formula	space group	system	theory	computed bandgap energy [eV]	expt.
Mg2TiSiO6	#8	-	DFT (PBE)	2.06	-
27R-SiC	-	+3% uniaxial strain parallel to [0001]	GFN1-xTB (tight binding)	2.25	unstrained SiC (α (hexagonal), P63mc): band gap 2.9 eV
PdNi6Cu2Sn3	#164	-	DFT (PBEsol)	0.00	-
Pt4GeSi3	R3	on the lattice of Ni4GeSi3	SCAN	0.00	-
W3MoS4Se4	Cm	+1.6% biaxial strain in the (100) plane	PBE0@PBE	1.90	-
AuCu5Sn6	P-3m1	-	optB86b-vdW	0.00	-
Co3NiSi8	#65	+2% uniaxial strain parallel to [010]	DFT (r2SCAN)	0.00	-
TeMo3O12	#6	-	rev-vdW-DF2	0.00	-
Y2Zn3Sb4	#215	at 1 GPa	DFT-LDA	0.70	-
MgSiN2	#156	constrained to the MgGeN2 lattice	hybrid DFT (HSE06)	2.09	unstrained MgSiN2 (Pna21): band gap 5.6 eV (X-ray emission and absorption)
tetragonal rutile VO2	-	biaxially strained by -1.2% in the (001) plane	WC	0.00	unstrained VO2 (phase not stated): band gap 0.67 eV (semiconducting state, below transition)
galena (PbS)	#225	-1.5% uniaxial strain parallel to [001]	GW (G₀W₀@PBE)	0.56	unstrained PbS (Fm-3m): band gap 0.4 eV (298 K)
Li2AgHF2	#164	biaxially strained by -2.25% in the (0001) plane	DFT (PBEsol)	0.00	-
H2ZnSO5	#2	biaxially strained by -2.4% in the (100) plane	HSE06@PBE	6.76	-
SnO	Pmn21	-	HSE06@PBE	2.16	SnO (P4/nmm): band gap 0.7 eV (indirect, optical absorption)
ThCN	#12	-	DFT (PBEsol)	1.32	-
ordered Ga0.75Al0.25As	#156	+3.6% [0001] uniaxial strain, lateral dimensions fixed	PBE0	1.69	Ga0.75Al0.25As (alloy, F-43m): band gap 1.81 eV (film, 300 K, direct, reflectivity)
2H-WS2	#194	under biaxial strain of +3% in the (0001) plane, other dimensions fixed	HSE06@PBE	1.15	WS2 (layered van der Waals crystal, P63/mmc): band gap 1.4 eV (300 K, ionic liquid-gated ambipolar transistor transfer curves)
AlBP2	#115	-	GW (G₀W₀@PBE)	1.51	-
BiTe2	#12	-	vdW-DF-cx	0.30	-
PtNiS2	#47	biaxially strained by +3% in the (001) plane	DFT (PBE)	0.00	-
ordered Hf0.75Zr0.25O2	#115	under biaxial strain of +2% in the (100) plane, other dimensions fixed	HSE06@PBE	6.36	-
6H-RbMgF3	-	biaxially strained by -1.2% in the (0001) plane	DFT (PBEsol)	6.98	-
WTaS2Se2	#156	constrained to the WVS2Se2 lattice	PBE+D3(BJ)	0.00	-
Ag4FCl3	#123	biaxially strained by -1% in the (110) plane	DFT (PBEsol)	0.48	-
Ge4S3Se5	C2	+2% biaxial strain in the (001) plane	PBE0@PBE	3.44	-
MgTe	Fm-3m	-	HSE06@PBE	1.09	MgTe (phase not stated): band gap 3.49 eV
ordered Hf0.5Zr0.5VSi2	#47	-	DFT (PBE)	0.00	-
Co2NiCu	P-6m2	-	LDA (VWN)	0.00	-
K3GaSe3	#14	biaxially strained by -1.5% in the (010) plane	HSE06@PBE	2.94	-
VSnSe4	P3m1	-3% biaxial strain in the (0001) plane	PBE+D3(BJ)	0.00	-
BiSb	#225	-	TPSS	0.00	-